First-principles data

| compound | space group | system | functional | remark | result | lab value |
|---|---|---|---|---|---|---|
| tetragonal Zr$_4$HfO$_{10}$ | I4/m | biaxially strained by +1.5% in the (001) plane, cell otherwise fixed | DFT (PBEsol) | - | harmonic average of the effective mass of holes over crystal directions 0.702 m₀; E$_{strain}$ 9.181 meV per atom; half-trace of the in-plane stress tensor (compression negative) 9.344 GPa | - |
| GeSb2STe3 | - | sheet, -3% uniaxial strain in its plane, at right angles to a shortest lattice vector | r2SCAN meta-GGA | - | avg. NN distance r$_{NN}$ 2.820 angstrom; thickness between the outermost atoms 11.04 angstrom; resulting in-plane strain in the transverse direction 1.254 % | - |
| monoclinic InAlN$_2$ | C2/m | - | AM05 | - | calculated VBM–CBM gap 1.48 eV | Al0.5In0.5N (alloy, wurtzite, P63mc): optical gap 2.56 eV (film, sputtered on sapphire, degenerate n-type 10^20-10^21 cm-3, Burstein-Moss shifted) |
| orthorhombic InScN$_2$ | Pmn2$_1$ | +2.4% strain along [001], no Poisson relaxation | r2SCAN+D3(BJ) | - | harmonic average of the effective mass of holes over crystal directions 1.037 m₀; E$_{strain}$ 4.821 meV per atom; uniaxial stress (+ tensile, − compressive) 4.316 GPa | - |
| fcc Ca | Fm-3m | - | DFT (PBE) | - | volume 40.9 Å3/atom | volume 43.63 Å³/atom (299 K, diffraction) |
| tetragonal TaZrPb$_2$O$_6$ | P4/mmm | - | DFT (PBEsol) | - | heat of formation -2.31 eV per atom | - |
| rhombohedral SnCdMgGeO$_6$ | R3 | +2% [1$\bar{1}$00] uniaxial strain | DFT (PBEsol) | - | unit cell dimension a 5.323 angstrom; c lattice constant 13.71 angstrom; mass density 6.368 g/cm3; avg. NN distance r$_{NN}$ 1.973 angstrom; minimum first-shell distance around Cd 2.169 angstrom; first-shell Cd bond distance (max.) 2.184 angstrom | - |
| ScTiCu2 | P4/mmm | -3.6% biaxial strain in the (001) plane | DFT-LDA | - | magnetic moment 0.08 Bohr magnetons per atom | - |
| monoclinic Al$_3$GaY$_2$N$_6$ | Cm | - | MACE-MPA-0 (machine-learned potential) | without LO-TO splitting | highest phonon wavenumber at q = 0 (without LO–TO splitting) 714 cm-1 | - |
| hexagonal PtCuCo | P6$_3$/mmc | lattice fixed to that of CoCuIn | DFT (PBEsol) | - | magnetic moment 0.73 Bohr magnetons per atom | - |
| monoclinic AgNa$_3$H$_4$O$_4$ | Cm | -2.25% [010] uniaxial strain | HSE06@PBE | - | calculated VBM–CBM gap 2.77 eV | - |
| orthorhombic AlBN$_2$ | Pmc2$_1$ | +1% [100] uniaxial strain | DFT (PBEsol) | doubtful | harmonic average of the effective mass of holes over crystal directions 0.934 m₀ | - |